formula	space group	method	spin moment of Os [μB]	experiment
rhombohedral LiCa₃OsO₆	#167	B3LYP	1.39	ordered moment 2.2 μB (for Os, neutron powder diffraction)